Calculated properties

MnRbP in P4/nmm | r2SCAN+rVV10 | largest atomic moment 3.91 μB | magnetisation 0.00 T | lead of parallel spins over the best other order -440 meV per magnetic atom; vs experimental value: ordered moment 3.87 μB (powder, for Mn, 12.5 K, neutron diffraction)
Ni4H3 in Cmmm | DFT (r2SCAN) (remark: the magnetic order is undecided) | largest atomic moment 0.28 μB | magnetisation 0.00 T | size of the spin polarisation at Fermi level 0.00 % | lead of parallel spins over the best other order -4 meV per magnetic atom
ZnCo2S3 in I-4m2 | r2SCAN+rVV10 | largest atomic moment 2.20 μB | magnetisation 0.00 T | lead of parallel spins over the best other order -178 meV per magnetic atom
YLu5N4 in R-3m | DFT (r2SCAN) (remark: the magnetic order is undecided) | largest atomic moment 0.39 μB | magnetisation 0.11 T | size of the spin polarisation at Fermi level 61 %